Relaxed structures from a DFT study of Cr on Pb's site in PbZrO3 (Pbam)

They can include metastable forms and reference structures, such as a clean host or a free molecule. Learned potentials proposed many of the starting structures, and made any amorphous part.

A periodic cell (CrO48Pb15Zr16, charge -2, net moment 4 μB), relaxed in HSE06 with forces of up to 0.13 eV/Å left:
80
Lattice="-5.9157 0 8.2202 5.9157 0 8.2202 0 11.8259 0" pbc="T T T"
O -0.115 8.931 1.829
O 0.243 2.777 1.986
Zr 1.45 4.482 2.111
Zr -1.371 7.367 2.102
O 0.051 5.924 2.261
O -0.093 11.692 2.351
O -1.415 1.718 4.065
Pb 1.885 7.436 4.094
O -1.599 7.7 4.132
O 1.325 10.019 4.117
Pb -1.101 10.402 4.141
Pb 1.177 1.623 4.208
O 1.688 4.106 4.151
Pb -1.813 4.353 4.18
O -2.951 5.916 5.841
O 2.965 5.933 5.83
O -0.048 11.756 5.851
O 0.252 2.696 6.04
O -2.921 11.81 6.032
O 2.933 0.026 6.087
Zr -1.541 1.457 6.148
O -0.003 5.871 6.085
Zr -4.359 10.439 6.143
Zr 4.403 1.424 6.176
O -2.664 3.17 6.211
Zr -1.384 7.36 6.177
Zr 1.574 10.362 6.173
Zr 1.467 4.455 6.277
O -3.132 8.741 6.32
O 2.823 8.75 6.332
O 3.093 3.027 6.442
O -0.148 8.965 6.4
O 4.852 1.284 8.216
O -1.205 1.47 8.218
Pb 1.202 1.698 8.222
Cr -5.55 2.678 8.217
O 0.754 4 8.216
O -4.352 4.324 8.217
Pb -1.676 4.302 8.22
Pb 3.959 4.548 8.219
O -1.737 7.201 8.217
O 4.26 7.213 8.217
Pb 1.911 7.398 8.212
Pb -4.148 7.717 8.222
Pb -1.1 10.203 8.221
Pb 4.848 10.2 8.221
O -4.626 10.385 8.217
O 1.209 10.572 8.216
O 3.095 3.028 9.994
O -0.145 8.959 10.033
O -3.123 8.75 10.108
O 2.83 8.754 10.098
O -2.655 3.177 10.224
Zr 1.468 4.46 10.155
O 2.928 0.027 10.339
Zr 4.402 1.423 10.257
Zr -1.541 1.454 10.287
O -0.012 5.862 10.348
Zr -1.387 7.36 10.26
Zr -4.358 10.437 10.293
Zr 1.574 10.358 10.261
O 0.259 2.69 10.388
O -2.928 11.818 10.407
O -2.958 5.922 10.586
O 2.967 5.93 10.616
O -0.054 11.752 10.579
Pb 1.181 1.626 12.223
Pb -1.811 4.348 12.247
O 1.683 4.102 12.28
O -1.6 7.695 12.304
O 1.326 10.021 12.316
Pb -1.097 10.397 12.299
O -1.41 1.73 12.369
Pb 1.885 7.439 12.363
O -0.09 11.695 14.08
O 0.061 5.93 14.176
Zr 1.452 4.477 14.323
Zr -1.368 7.364 14.336
O 0.243 2.778 14.448
O -0.121 8.937 14.601

A periodic cell (CrO48Pb15Zr16, charge -3, net moment 3 μB), relaxed in HSE06 with forces of up to 0.12 eV/Å left:
80
Lattice="-5.9157 0 8.2202 5.9157 0 8.2202 0 11.8259 0" pbc="T T T"
O -0.117 8.936 1.827
O 0.209 2.758 2.034
Zr 1.413 4.45 2.065
Zr -1.374 7.376 2.107
O 0.067 5.952 2.276
O -0.088 11.683 2.343
O -1.462 1.667 4.08
Pb 1.872 7.378 4.055
O -1.587 7.72 4.132
O 1.331 10.022 4.117
Pb -1.101 10.434 4.127
Pb 1.201 1.649 4.208
O 1.711 4.085 4.168
Pb -1.842 4.359 4.2
O -2.927 5.912 5.788
O 2.972 5.934 5.824
O -0.047 11.747 5.866
O 0.242 2.697 6.034
O 2.949 0.009 6.087
Zr -1.544 1.449 6.146
O 0.012 5.879 6.081
Zr -4.359 10.425 6.147
O -2.916 11.79 6.059
Zr 4.437 1.448 6.193
O -2.684 3.157 6.233
Zr -1.38 7.359 6.174
Zr 1.584 10.371 6.166
Zr 1.471 4.45 6.273
O -3.143 8.716 6.326
O 2.829 8.755 6.365
O -0.144 8.954 6.425
O 3.082 3.018 6.456
O 4.848 1.275 8.214
O -1.192 1.46 8.217
Pb 1.213 1.698 8.223
Cr -5.591 2.805 8.217
O 0.764 3.999 8.216
Pb -1.697 4.304 8.218
O -4.3 4.436 8.218
Pb 3.942 4.577 8.218
O -1.755 7.159 8.217
O 4.269 7.199 8.217
Pb 1.909 7.441 8.215
Pb -4.151 7.677 8.225
Pb -1.081 10.221 8.223
Pb 4.844 10.234 8.229
O -4.628 10.383 8.216
O 1.218 10.575 8.216
O 3.085 3.02 9.98
O -0.137 8.946 10.008
O -3.13 8.728 10.099
O 2.841 8.764 10.065
Zr 4.435 1.446 10.238
O -2.676 3.165 10.198
Zr 1.471 4.456 10.158
O 2.939 0.015 10.343
Zr -1.544 1.446 10.289
Zr -1.383 7.358 10.264
Zr -4.358 10.423 10.291
Zr 1.583 10.368 10.269
O 0.251 2.689 10.393
O -0.001 5.866 10.352
O -2.927 11.801 10.379
O -2.937 5.919 10.641
O 2.972 5.933 10.615
O -0.055 11.742 10.565
Pb 1.208 1.652 12.223
Pb -1.839 4.355 12.225
O 1.708 4.085 12.263
O -1.589 7.716 12.305
O 1.331 10.02 12.317
Pb -1.097 10.428 12.319
O -1.464 1.683 12.35
Pb 1.87 7.386 12.406
O -0.078 11.694 14.078
O 0.079 5.962 14.16
Zr -1.37 7.375 14.333
O 0.209 2.762 14.398
Zr 1.415 4.448 14.37
O -0.128 8.948 14.599

A periodic cell (CrO48Pb15Zr16, charge -4, net moment 2 μB), relaxed in HSE06:
80
Lattice="-5.9157 0 8.2202 5.9157 0 8.2202 0 11.8259 0" pbc="T T T"
O 0.309 2.664 1.977
O -0.169 8.962 1.953
O -0.009 5.867 2.071
Zr -1.405 7.346 2.057
O -0.052 11.729 2.448
O 1.593 4.132 4.038
Pb 1.849 7.349 4.028
Pb -1.114 10.401 4.031
Pb 1.121 1.628 4.119
O -1.336 1.748 4.144
O -1.641 7.674 4.103
O 1.34 10.014 4.106
Pb -1.897 4.289 4.258
O -2.997 5.955 5.786
O 2.853 5.995 5.871
O -0.076 11.736 5.876
O -0.088 5.813 6.045
O 2.95 11.806 6.012
O -2.979 0.015 6.064
Zr 1.467 4.452 6.134
Zr -1.404 7.36 6.146
Zr 1.567 10.402 6.13
Zr -1.544 1.424 6.167
Zr 4.429 1.481 6.234
O 0.239 2.743 6.208
O 3.11 3.069 6.193
Zr -4.378 10.401 6.169
O -2.67 3.18 6.314
O -3.123 8.74 6.338
Zr -4.492 4.411 6.367
O 2.798 8.778 6.391
O -0.132 8.912 6.439
O 4.706 0.862 8.217
O -1.133 1.337 8.217
Pb 1.214 1.778 8.216
Cr -5.721 2.386 8.217
O 1.37 4.324 8.217
Pb 4.309 4.326 8.214
Pb -1.544 4.442 8.219
O -3.758 5.058 8.218
O -1.728 7.123 8.217
O 4.24 7.376 8.218
Pb -4.107 7.52 8.221
Pb 1.867 7.583 8.221
Pb -1.057 10.217 8.219
Pb 4.734 10.221 8.222
O -4.72 10.447 8.217
O 1.231 10.582 8.216
O 2.802 8.781 10.043
O -0.127 8.908 9.993
O -2.667 3.186 10.119
Zr -4.493 4.412 10.069
O -3.115 8.748 10.092
Zr 4.427 1.482 10.2
O 0.24 2.741 10.225
O 3.108 3.069 10.245
Zr -1.543 1.425 10.267
Zr 1.465 4.454 10.3
Zr -1.406 7.361 10.291
Zr -4.376 10.401 10.265
Zr 1.567 10.402 10.305
O -2.983 0.02 10.372
O -0.098 5.806 10.385
O 2.95 11.805 10.42
O -3.004 5.962 10.648
O 2.849 5.996 10.557
O -0.079 11.734 10.556
Pb -1.893 4.293 12.174
Pb 1.121 1.632 12.315
O -1.336 1.753 12.29
O -1.64 7.675 12.333
O 1.339 10.012 12.327
O 1.589 4.132 12.395
Pb 1.849 7.35 12.419
Pb -1.115 10.399 12.406
O -0.049 11.731 13.982
O -0.001 5.875 14.359
Zr -1.404 7.347 14.381
O 0.31 2.663 14.457
O -0.174 8.967 14.481

A periodic cell (CrO48Pb15Zr16, charge -2, net moment 2 μB), relaxed in HSE06 with forces of up to 0.25 eV/Å left:
80
Lattice="-5.9157 0 8.2202 5.9157 0 8.2202 0 11.8259 0" pbc="T T T"
O -0.132 8.925 1.926
O 0.283 2.685 2.011
Zr 1.399 4.441 2.044
O -0.063 5.845 2.149
Zr -1.413 7.351 2.084
O -0.084 11.688 2.386
O -1.375 1.741 4.094
O 1.669 4.078 4.126
Pb 1.85 7.403 4.053
O -1.672 7.682 4.119
O 1.364 10.017 4.117
Pb -1.097 10.385 4.076
Pb 1.158 1.608 4.155
Pb -1.8 4.307 4.289
O -3.014 5.94 5.828
O 2.819 6.031 5.923
O -0.072 11.729 5.857
O -0.111 5.776 5.99
O -2.956 0.004 6.057
O 2.951 0.039 6.075
O 0.266 2.709 6.129
Zr -1.533 1.426 6.161
Zr 4.443 1.453 6.194
O -2.639 3.173 6.215
Zr 1.467 4.463 6.168
Zr -1.408 7.333 6.17
Zr -4.367 10.421 6.16
Zr 1.572 10.41 6.157
O 3.163 3.083 6.431
O -3.113 8.741 6.369
O 2.832 8.82 6.411
O -0.116 8.89 6.441
O 4.862 1.322 8.215
O -1.176 1.458 8.217
Pb 1.254 1.786 8.219
Cr -5.518 2.771 8.216
Pb -1.682 4.309 8.219
O 1.167 4.274 8.216
O -4.189 4.374 8.219
Pb 4.172 4.473 8.217
O -1.755 7.068 8.218
O 4.296 7.38 8.217
Pb 1.876 7.58 8.227
Pb -4.13 7.661 8.225
Pb 4.778 10.084 8.23
Pb -1.079 10.191 8.221
O -4.668 10.337 8.216
O 1.216 10.578 8.216
O 3.165 3.087 10.001
O 2.843 8.831 10.014
O -0.107 8.88 9.987
O -3.1 8.754 10.055
Zr 4.441 1.452 10.239
O -2.634 3.181 10.218
Zr -1.533 1.427 10.275
O 0.272 2.704 10.302
Zr 1.464 4.465 10.266
Zr -1.41 7.335 10.269
Zr -4.365 10.423 10.276
Zr 1.57 10.412 10.281
O -2.964 0.014 10.378
O 2.942 0.046 10.357
O -0.124 5.765 10.44
O 2.81 6.04 10.494
O -3.024 5.949 10.606
O -0.077 11.725 10.575
Pb -1.798 4.313 12.148
Pb 1.16 1.609 12.28
O -1.374 1.747 12.338
O 1.669 4.082 12.307
O -1.672 7.683 12.316
O 1.364 10.011 12.315
Pb 1.849 7.407 12.408
Pb -1.099 10.383 12.371
O -0.074 11.695 14.037
O -0.055 5.854 14.282
O 0.285 2.684 14.421
Zr 1.399 4.441 14.392
Zr -1.412 7.355 14.355
O -0.141 8.934 14.499

A periodic cell (CrO48Pb15Zr16, charge -4, net moment 4 μB), relaxed in HSE06:
80
Lattice="-5.9157 0 8.2202 5.9157 0 8.2202 0 11.8259 0" pbc="T T T"
O -0.121 5.739 1.815
O -0.124 8.911 1.929
O 0.268 2.616 1.963
Zr -1.395 7.32 2.065
O -0.128 11.664 2.339
O 1.566 4.089 4.036
Pb -1.106 10.353 4.014
O -1.325 1.678 4.125
Pb 1.134 1.703 4.066
Pb 1.729 7.408 4.065
O -1.642 7.651 4.094
O 1.268 10.055 4.097
Pb -1.918 4.374 4.327
O -3.007 5.949 5.787
O 2.843 5.989 5.855
O 2.918 0.009 5.973
O -0.115 11.682 5.988
O -3.014 0.05 6.057
Zr 4.349 1.439 6.144
Zr 1.472 4.448 6.108
Zr -1.416 7.363 6.135
Zr 1.539 10.393 6.122
Zr -1.536 1.424 6.191
O 0.24 2.721 6.169
O 3.112 3.047 6.234
O -2.683 3.168 6.24
O -0.171 5.713 6.179
Zr -4.373 10.425 6.187
O -3.089 8.775 6.324
O 2.848 8.807 6.317
O -0.081 8.862 6.412
Zr -4.462 4.394 6.455
O 4.612 1.166 8.21
O -1.166 1.376 8.22
Pb 1.242 1.827 8.202
Cr -5.61 2.406 8.218
O 1.38 4.256 8.204
Pb 4.414 4.528 8.213
Pb -1.427 4.601 8.211
O -3.733 5.197 8.23
O -1.7 7.14 8.213
Pb -4.101 7.548 8.213
O 4.214 7.518 8.237
Pb 4.78 10.106 8.218
Pb -1.06 10.199 8.237
O 1.316 10.428 8.22
O -4.686 10.474 8.219
Pb 1.829 7.703 8.254
Zr -4.461 4.376 9.995
O -0.083 8.868 9.967
O -3.023 8.829 10.068
Zr -1.533 1.436 10.246
O 0.254 2.707 10.249
O 3.113 3.042 10.18
O -2.67 3.184 10.192
O -0.155 5.719 10.233
O 2.804 8.779 10.157
Zr 4.347 1.43 10.28
Zr 1.467 4.45 10.295
Zr -1.434 7.376 10.349
Zr -4.361 10.432 10.255
Zr 1.53 10.392 10.315
O -3.021 0.075 10.389
O 2.906 0.006 10.453
O 2.829 5.983 10.53
O -0.135 11.661 10.47
O -3.005 5.97 10.676
Pb -1.884 4.385 12.111
O -1.313 1.707 12.306
O 1.277 10.008 12.342
Pb 1.136 1.726 12.372
O 1.546 4.123 12.385
Pb 1.791 7.425 12.365
O -1.047 7.482 12.35
Pb -1.102 10.319 12.437
O -0.122 11.669 14.06
Zr -1.423 7.332 14.354
O 0.268 2.625 14.476
O -0.092 5.776 14.624
O -0.151 8.946 14.567

A periodic cell (CrO48Pb15Zr16, charge +4), relaxed in DD-RSH-CAM with forces of up to 0.12 eV/Å left:
80
Lattice="-5.9157 0 8.2202 5.9157 0 8.2202 0 11.8259 0" pbc="T T T"
O 0.537 2.566 1.329
O -0.057 8.94 1.646
O -0.005 5.769 2.104
Zr -1.282 7.295 2.079
Zr 1.39 10.41 2.254
O -0.193 11.755 2.384
O -1.382 1.817 4.107
Pb -1.764 4.201 4.055
O 1.749 4.226 4.087
O -1.619 7.666 4.096
O 1.328 10.009 4.124
Pb 1.944 7.328 4.309
Pb 1.087 1.393 4.358
Pb -1.33 10.243 4.4
O -0.104 11.822 5.806
O 2.683 0.104 5.932
O -2.993 6.08 5.934
O -3.001 11.799 5.905
Zr 4.211 1.254 6
O 2.959 6.002 6.024
Zr 1.474 4.399 6.138
O 0.068 5.877 6.076
Zr -1.664 1.391 6.18
O 0.302 2.742 6.245
Zr -4.273 4.59 6.202
Zr -1.324 7.269 6.173
O -0.231 9.013 6.219
Zr 1.445 10.269 6.239
O 3.328 3.113 6.288
O -2.623 3.198 6.256
O 2.827 8.803 6.376
O -3.126 9.03 6.615
O -4.632 0.39 8.214
O 4.692 1.232 8.217
O -1.268 1.444 8.218
Pb 1.08 1.502 8.216
Cr -5.52 1.678 8.216
Pb -1.648 4.155 8.217
Pb 4.106 4.364 8.215
O 1.801 4.537 8.217
O -3.946 4.699 8.218
Pb 1.919 7.291 8.219
O 4.236 7.316 8.218
O -1.583 7.362 8.217
Pb -4.12 7.585 8.217
Pb 4.438 9.847 8.221
Pb -1.579 9.978 8.22
O 1.271 10.611 8.216
O -3.127 9.032 9.814
O 3.33 3.114 10.148
O 2.831 8.808 10.053
O 0.304 2.742 10.189
O -2.621 3.2 10.178
Zr -4.272 4.592 10.234
O -0.232 9.012 10.212
Zr 1.445 10.267 10.195
Zr -1.664 1.393 10.255
Zr 1.476 4.398 10.295
Zr -1.324 7.268 10.263
Zr 4.21 1.253 10.434
O 0.067 5.875 10.359
O 2.956 6.005 10.415
O 2.683 0.103 10.499
O -2.993 6.082 10.5
O -3.003 11.803 10.53
O -0.105 11.823 10.629
Pb -1.326 10.245 12.036
Pb 1.086 1.393 12.075
Pb 1.945 7.321 12.135
O -1.382 1.82 12.328
O 1.748 4.228 12.348
O -1.618 7.665 12.339
O 1.324 10.01 12.309
Pb -1.766 4.204 12.381
O -0.194 11.753 14.049
Zr 1.39 10.409 14.179
O -0.004 5.77 14.33
Zr -1.281 7.296 14.357
O -0.056 8.939 14.789
O 0.532 2.568 15.102

A periodic cell (CrO48Pb15Zr16, charge +3, net moment 1 μB), relaxed in DD-RSH-CAM:
80
Lattice="-5.9157 0 8.2202 5.9157 0 8.2202 0 11.8259 0" pbc="T T T"
O 0.308 2.776 1.755
Zr -1.435 7.333 2.001
O -0.168 8.976 2.005
O -0.025 5.841 2.062
O 0.044 11.807 2.408
Pb -1.774 4.321 3.729
Pb 1.297 1.401 3.794
Pb 1.764 7.687 3.968
Pb -1.072 10.128 3.977
O -1.3 1.824 4.08
O 1.704 4.328 4.05
O -1.665 7.447 4.084
O 1.372 10.004 4.065
O 0.13 11.783 5.795
O -2.823 11.799 5.958
Zr -1.262 1.229 6.075
Zr 1.364 4.427 6.082
Zr -1.406 7.285 6.109
O -3.179 8.692 6.122
Zr 1.627 10.354 6.124
Zr -4.288 10.486 6.13
O 3.057 11.765 6.067
O 3.206 3.057 6.173
O 0.063 5.929 6.228
O 2.728 8.646 6.152
O -0.173 8.948 6.198
O 0.135 2.845 6.266
O -2.914 5.748 6.342
O 2.938 5.878 6.439
Pb 3.977 4.437 8.018
Pb 1.799 7.391 7.957
Pb -4.058 7.64 8.131
Pb -1.087 9.971 8.111
Pb 4.818 9.973 8.131
O -4.184 1.304 8.161
O -1.154 1.362 8.16
O 4.913 1.557 8.199
Pb 1.222 1.798 8.202
Cr -5.24 2.388 8.182
O -4.356 4.019 8.153
O 1.65 4.22 8.213
O -1.662 7.587 8.173
O 4.245 7.59 8.188
O -4.609 10.189 8.172
O 1.264 10.337 8.159
Pb -1.639 4.513 8.504
O -2.948 5.853 9.906
O -0.139 5.75 10.098
Zr -1.518 1.387 10.157
O 0.267 2.759 10.183
O 3.211 3.058 10.242
O 2.992 5.823 10.232
O -3.156 8.698 10.213
O -0.144 8.951 10.175
Zr 1.577 10.35 10.189
Zr -4.332 10.403 10.201
O 2.968 0.014 10.278
Zr 4.39 1.381 10.278
O -2.627 3.12 10.294
Zr -4.444 4.543 10.26
Zr 1.42 4.481 10.268
Zr -1.4 7.388 10.251
O 2.82 8.757 10.328
O -2.969 0.03 10.503
O 0.038 11.82 10.578
Pb 1.164 1.455 12.092
O -1.232 1.772 12.326
Pb -1.794 4.077 12.298
O -1.759 7.387 12.266
Pb 1.837 7.769 12.288
O 1.356 10.069 12.299
Pb -1.035 10.346 12.335
O 1.727 4.222 12.366
O 0.026 11.768 14.019
Zr -1.471 1.371 14.334
Zr 1.364 4.646 14.322
Zr -1.446 7.375 14.285
O -0.057 5.907 14.378
O -0.229 8.98 14.385
O 0.281 2.814 14.654

A periodic cell (CrO48Pb15Zr16, charge +2, net moment 2 μB), relaxed in DD-RSH-CAM:
80
Lattice="-5.9157 0 8.2202 5.9157 0 8.2202 0 11.8259 0" pbc="T T T"
O 0.419 2.473 1.425
O -0.093 8.942 1.643
Zr -1.351 7.318 2.049
O -0.072 5.756 2.097
Zr 1.482 10.471 2.118
O -0.168 11.732 2.499
O -1.282 1.877 4.098
O 1.597 4.139 4.068
Pb -1.817 4.279 4.125
O -1.661 7.661 4.091
O 1.336 10.056 4.089
Pb 1.904 7.37 4.164
Pb 1.128 1.459 4.3
Pb -1.193 10.344 4.253
O -0.061 11.811 5.809
O -2.957 0.029 5.911
O -3.062 5.998 5.891
O 2.88 5.997 5.914
O 2.819 0.085 5.993
Zr 4.31 1.369 6.078
Zr 1.426 4.471 6.133
O -0.061 5.852 6.067
Zr -1.588 1.453 6.174
Zr -4.411 4.468 6.212
Zr -1.41 7.333 6.168
Zr 1.514 10.331 6.184
O 0.279 2.756 6.293
O 3.251 3.126 6.261
O -2.649 3.193 6.258
O -0.19 8.983 6.32
O 2.842 8.808 6.422
O -3.129 8.917 6.517
O 4.65 1.152 8.217
Cr -5.393 1.446 8.217
O -1.243 1.356 8.218
Pb 1.135 1.615 8.216
Pb -1.714 4.332 8.217
Pb 4.102 4.339 8.215
O 1.764 4.528 8.217
O -4.022 4.674 8.217
O 4.161 7.121 8.217
O -1.7 7.177 8.217
Pb 1.869 7.461 8.22
Pb -4.122 7.558 8.218
Pb -1.259 10.114 8.219
Pb 4.595 10.081 8.219
O 1.189 10.571 8.216
O -4.8 11.544 8.217
O -3.127 8.92 9.915
O 2.846 8.812 10.007
O 0.282 2.755 10.144
O -0.189 8.981 10.112
O 3.254 3.13 10.176
O -2.647 3.196 10.176
Zr -4.411 4.469 10.222
Zr -1.589 1.454 10.261
Zr 1.427 4.473 10.3
Zr -1.411 7.334 10.268
Zr 1.514 10.33 10.251
O 2.819 0.086 10.438
Zr 4.31 1.369 10.355
O -0.064 5.849 10.367
O -2.961 0.033 10.526
O -3.064 5.999 10.544
O 2.877 6.002 10.521
O -0.062 11.811 10.625
Pb 1.127 1.464 12.13
Pb -1.192 10.346 12.186
O -1.281 1.879 12.337
Pb -1.818 4.284 12.306
Pb 1.905 7.368 12.281
O -1.661 7.66 12.343
O 1.337 10.056 12.343
O 1.596 4.141 12.366
O -0.169 11.729 13.935
O -0.069 5.757 14.336
Zr 1.482 10.472 14.316
Zr -1.351 7.318 14.387
O -0.093 8.941 14.791
O 0.416 2.473 15.009

A periodic cell (CrO48Pb15Zr16, charge +1, net moment 3 μB), relaxed in DD-RSH-CAM with forces of up to 0.13 eV/Å left:
80
Lattice="-5.9157 0 8.2202 5.9157 0 8.2202 0 11.8259 0" pbc="T T T"
O -0.196 9.044 1.827
Zr 1.4 4.424 2.045
O 0.086 5.981 2.13
Zr -1.37 7.356 2.056
O 0.151 2.874 2.162
O -0.038 11.819 2.477
Pb 1.886 7.453 3.997
Pb -1.094 10.354 4.004
Pb 1.024 1.673 4.11
O 1.703 4.178 4.142
O -1.626 7.684 4.109
O 1.257 10.086 4.118
O -1.438 1.713 4.159
Pb -1.817 4.276 4.232
O -3.035 5.983 5.872
O 2.92 5.986 5.955
O -0.242 11.704 6.038
O 2.813 0.101 6.125
Zr 4.251 1.44 6.127
O -0.078 5.836 6.081
Zr -1.414 7.346 6.15
Zr -1.643 1.426 6.201
Zr 1.416 4.506 6.175
Zr 1.517 10.363 6.15
O 0.223 2.796 6.272
O -2.634 3.239 6.307
O -3.385 0.344 6.394
O 3.209 3.127 6.399
O 2.835 8.835 6.393
O -0.122 8.909 6.414
O -3.041 8.872 6.452
Cr -5.064 0.922 7.363
Pb -1.121 10.199 8.114
O 4.965 1.269 8.171
Pb 1.1 1.629 8.206
Pb -1.768 4.271 8.231
Pb 4.091 4.321 8.228
O 1.746 4.596 8.235
O -4.097 4.684 8.246
O -1.738 7.167 8.25
O 4.182 7.22 8.228
Pb 1.864 7.58 8.151
Pb 4.688 10.166 8.181
O 1.2 10.499 8.231
O -4.818 10.936 8.227
O -1.253 1.477 8.252
Pb -4.063 7.406 8.275
O 3.166 3.056 10.039
O -3.201 8.772 10.134
O 2.77 8.759 10.104
Zr 4.46 1.465 10.21
O 0.228 2.816 10.194
O -2.73 3.15 10.212
O -0.241 9.041 10.199
O 3 0.021 10.282
Zr -1.572 1.458 10.292
Zr 1.454 4.455 10.285
Zr -1.371 7.322 10.278
Zr 1.601 10.423 10.253
Zr -4.4 10.458 10.252
O 0.038 5.911 10.434
O -2.919 11.807 10.449
O -0.022 0.012 10.514
O 2.955 5.939 10.591
O -2.95 5.958 10.617
Pb -1.153 10.253 11.997
Pb 1.124 1.61 12.227
Pb -1.86 4.389 12.233
Pb 1.918 7.32 12.217
O -1.632 7.7 12.347
O 1.331 10.178 12.343
O -1.306 1.769 12.369
O 1.675 4.096 12.355
O -0.051 5.795 14.321
Zr 1.484 10.234 14.336
O -0.075 11.821 14.265
Zr 1.437 4.42 14.435
Zr -1.388 7.307 14.372
O 0.463 2.584 14.606
O -0.069 8.931 14.699

A periodic cell (CrO48Pb15Zr16, net moment 4 μB), relaxed in DD-RSH-CAM:
80
Lattice="-5.9157 0 8.2202 5.9157 0 8.2202 0 11.8259 0" pbc="T T T"
O 0.257 2.797 1.988
O 0.008 5.914 1.978
O -0.221 9.012 2.032
Zr 1.459 4.525 2.1
Zr -1.407 7.341 2.087
O -0.012 11.813 2.452
Pb 1.124 1.481 3.909
O -1.273 1.757 4.101
Pb -1.785 4.073 4.106
O 1.715 4.451 4.118
O -1.731 7.385 4.118
Pb 1.815 7.75 4.126
O 1.303 10.074 4.122
Pb -1.086 10.32 4.12
O -0.029 11.799 5.895
O -3 0.044 6.021
O -2.709 3.125 6.074
O 3.169 3.068 6.116
O 2.734 8.722 6.14
O -3.17 8.757 6.123
O 2.976 11.796 6.111
Zr -1.529 1.417 6.18
Zr 4.34 1.409 6.189
Zr 1.401 4.472 6.15
O 0 5.907 6.237
Zr -1.405 7.325 6.158
O -0.211 8.985 6.214
Zr -4.363 10.411 6.204
Zr 1.528 10.408 6.186
O 0.184 2.85 6.28
O -2.974 5.931 6.503
O 2.97 5.903 6.516
O 4.72 1.438 8.226
O -1.29 1.513 8.227
Pb 1.135 1.832 8.228
Cr -5.442 2.538 8.226
O -4.25 4.125 8.226
O 1.678 4.165 8.226
Pb -1.853 4.27 8.238
Pb 3.983 4.553 8.228
Pb -4.03 7.416 8.237
Pb 1.862 7.478 8.24
O -1.658 7.675 8.226
O 4.276 7.66 8.226
Pb -1.135 10.001 8.228
Pb 4.77 9.998 8.23
O -4.689 10.339 8.226
O 1.233 10.307 8.225
O -2.973 5.929 9.942
O 2.968 5.906 9.931
O 0.182 2.853 10.171
O -0.001 5.907 10.21
O -0.209 8.982 10.231
Zr -1.529 1.412 10.275
Zr 4.34 1.406 10.264
O 3.169 3.07 10.334
Zr 1.401 4.47 10.304
Zr -1.404 7.328 10.297
O 2.73 8.719 10.305
O -3.175 8.752 10.322
Zr -4.366 10.411 10.252
Zr 1.524 10.411 10.269
O 2.974 11.797 10.337
O -3.004 0.045 10.433
O -2.706 3.129 10.374
O -0.028 11.802 10.548
O 1.714 4.449 12.334
O -1.732 7.385 12.334
Pb 1.817 7.75 12.337
O 1.303 10.076 12.329
O -1.271 1.758 12.351
Pb -1.785 4.076 12.35
Pb -1.085 10.315 12.361
Pb 1.125 1.485 12.547
O -0.012 11.812 13.999
Zr 1.462 4.528 14.355
Zr -1.409 7.338 14.369
O -0.224 9.015 14.412
O 0.258 2.795 14.464
O 0.007 5.912 14.472

A periodic cell (CrO48Pb15Zr16, charge -1, net moment 5 μB), relaxed in DD-RSH-CAM with forces of up to 0.10 eV/Å left:
80
Lattice="-5.9157 0 8.2202 5.9157 0 8.2202 0 11.8259 0" pbc="T T T"
O 0.296 2.746 1.946
O -0.175 8.961 1.859
O 0.017 5.877 2.114
Zr -1.387 7.333 2.058
O -0.046 11.752 2.391
Pb 1.094 1.585 4.042
O -1.3 1.774 4.111
O 1.666 4.128 4.088
Pb -1.859 4.341 4.102
Pb 1.912 7.474 4.064
O -1.62 7.67 4.095
O 1.31 10.029 4.106
Pb -1.065 10.32 4.111
O -2.947 5.936 5.799
O 2.96 5.908 5.901
O -0.029 11.782 5.872
O -2.95 0.007 6.025
O 2.955 0 6.018
Zr 1.429 4.473 6.131
O -0.008 5.88 6.061
Zr 1.561 10.394 6.142
Zr -1.54 1.432 6.163
Zr 4.376 1.411 6.167
Zr -4.442 4.468 6.196
Zr -1.389 7.341 6.153
Zr -4.354 10.417 6.169
O 0.246 2.796 6.297
O 3.2 3.092 6.308
O -2.673 3.154 6.308
O -3.155 8.727 6.269
O 2.78 8.749 6.347
O -0.176 8.973 6.358
O -1.178 1.347 8.217
O 4.597 1.303 8.216
Pb 1.159 1.682 8.212
Cr -5.338 2.326 8.217
Pb -1.732 4.29 8.212
Pb 4.047 4.33 8.216
O 1.716 4.51 8.216
O -3.973 4.894 8.214
O -1.751 7.225 8.213
O 4.176 7.219 8.213
Pb -4.097 7.541 8.216
Pb 1.86 7.59 8.215
Pb -1.084 10.17 8.214
Pb 4.836 10.155 8.216
O -4.67 10.448 8.213
O 1.222 10.508 8.213
O 0.253 2.791 10.143
O 3.209 3.098 10.132
O -2.666 3.16 10.129
O 2.788 8.756 10.073
O -0.169 8.967 10.063
Zr -4.448 4.474 10.231
O -3.145 8.735 10.15
Zr -1.543 1.425 10.267
Zr 4.372 1.402 10.262
Zr 1.422 4.482 10.295
Zr -1.395 7.35 10.277
Zr -4.355 10.409 10.262
Zr 1.557 10.387 10.288
O -2.964 0.016 10.407
O 2.944 0.005 10.411
O -0.025 5.872 10.368
O 2.96 5.905 10.524
O -2.952 5.936 10.632
O -0.032 11.781 10.556
O -1.3 1.774 12.319
O 1.666 4.128 12.339
Pb -1.857 4.346 12.289
O -1.621 7.67 12.335
O 1.31 10.029 12.324
Pb -1.065 10.321 12.342
Pb 1.091 1.592 12.361
Pb 1.91 7.479 12.402
O -0.044 11.75 14.04
O 0.029 5.884 14.313
Zr -1.382 7.326 14.373
O 0.291 2.75 14.489
O -0.181 8.965 14.562
